{"compound": "rhombohedral In3ScO6", "space_group": "R-3, No. 148", "method": "DFT (PBEsol)", "formation energy [eV per atom]": -2.13}
{"compound": "orthorhombic PbCu3S2Se2", "space_group": "Fmm2, No. 42", "method": "HSE06 hybrid DFT", "formation energy [eV per atom]": -0.26}
{"compound": "tetragonal HfGeO4 (hafnium germanate)", "space_group": "I4_1/amd, No. 141", "method": "MACE-MPA-0 (machine-learned potential)", "formation energy [eV per atom]": -2.76}
{"compound": "tetragonal CoPt5", "space_group": "P4/mmm, No. 123", "method": "MACE-MPA-0 (machine-learned potential)", "formation energy [eV per atom]": -0.05}
{"compound": "monoclinic MgPb2SnTe3S", "space_group": "Pm, No. 6", "method": "DFT-LDA", "remark": "doubtful: it includes the strain energy of another functional's geometry", "formation energy [eV per atom]": -0.53}
{"compound": "tetragonal B7NAs6", "space_group": "I-4m2, No. 119", "method": "r2SCAN+D3(BJ)", "remark": "doubtful: it includes the strain energy of another functional's geometry", "formation energy [eV per atom]": -0.01}
{"compound": "rhombohedral Cu5Ge", "space_group": "R32, No. 155", "method": "DFT (PBEsol)", "formation energy [eV per atom]": -0.03}
{"compound": "hexagonal NiAuPd3Al", "space_group": "P-6m2, No. 187", "method": "DFT-LDA", "remark": "doubtful: it includes the strain energy of another functional's geometry", "formation energy [eV per atom]": -0.25}
{"compound": "orthorhombic Mn2N (dimanganese nitride)", "space_group": "Pbcn, No. 60", "system": "moments aligned ferromagnetically", "method": "DFT (PBEsol)", "formation energy [eV per atom]": -0.44}
{"compound": "IrGe", "space_group": "Pnma", "method": "RPA@r2SCAN", "formation energy [eV per atom]": -0.31, "observed": "formation enthalpy -66.21 kJ/mol (direct synthesis calorimetry)"}
{"compound": "CuSi2", "space_group": "Fm-3m", "method": "SCAN", "formation energy [eV per atom]": 0.26}
{"compound": "tetragonal Rb2ZnGeSe4", "space_group": "P4_2/mcm, No. 132", "method": "DFT (PBEsol)", "formation energy [eV per atom]": -0.67}